When Ag2SbTe3 in Immm is calculated with r2SCAN+rVV10, the V/N is 26 A^3/atom.
We ran r²SCAN on Ta3B2 in P4/mbm and found that its V/N is 13 A^3/atom.
We ran r²SCAN on Sc2CSb in P63/mmc and found that its V/N is 18 A^3/atom.
When BaC4O4 in I4/mcm is calculated with r2SCAN+rVV10, the V/N is 14 A^3/atom. In the lab, it shows a volume of 13.94 Å³/atom (diffraction).
We ran r2SCAN+rVV10 on GeSiTe3 in P21/c and found that its V/N is 33 A^3/atom.
When Nb2Mo2AlC3 in P63/mmc is calculated with r²SCAN, the V/N is 12 A^3/atom.
When Bi7WSb24S48 in Cm is calculated with r2SCAN+rVV10, the V/N is 25 A^3/atom.
When Ga16AsN15 in Im-3m is calculated with r2SCANh, the V/N is 10 A^3/atom.
When hexagonal MnAs is calculated with r²SCAN, the V/N is 17 A^3/atom. Experiment gives MnAs (Pnma) a volume of 16.73 Å³/atom (diffraction).
We ran r²SCAN on Zr3Co8Al in R3m and found that its V/N is 13 A^3/atom.
We ran r²SCAN on Rh3Bi2Se2 in C2/m and found that its V/N is 21 A^3/atom.
When V15RuP64 in C2 is calculated with r²SCAN, the V/N is 17 A^3/atom.
When V2FeSi in Ama2 is calculated with r²SCAN, the V/N is 12 A^3/atom.
When m-HfO2 is calculated with r²SCAN, the V/N is 12 A^3/atom. Experiment gives it a volume of 11.53 Å³/atom (diffraction).
We ran r2SCAN+rVV10 on Y4BiTe3 in R-3m and found that its V/N is 29 A^3/atom.
When BaRhAs in P2_13 is calculated with r²SCAN, the V/N is 25 A^3/atom.
We ran r²SCAN on Cr47C48Sb in P-62m and found that its V/N is 8 A^3/atom.
When Ba6PtTi5O18 in P3m1 is calculated with HSEsol, the V/N is 13 A^3/atom.
We ran r²SCAN on Zr4RuPd in I422 and found that its V/N is 20 A^3/atom.
When Sb3AsS6 in Pmc2_1 is calculated with r2SCAN+D4, the V/N is 24 A^3/atom.
We ran r²SCAN on Cu15AuP16N32 in I-4 and found that its V/N is 10 A^3/atom.
We ran r2SCAN+rVV10 on Au2SnSe3 in Cc and found that its V/N is 26 A^3/atom.
We ran r²SCAN on V5Sn in Cmmm and found that its V/N is 15 A^3/atom.
We ran r²SCAN on MoCoGe in Pnma and found that its V/N is 13 A^3/atom.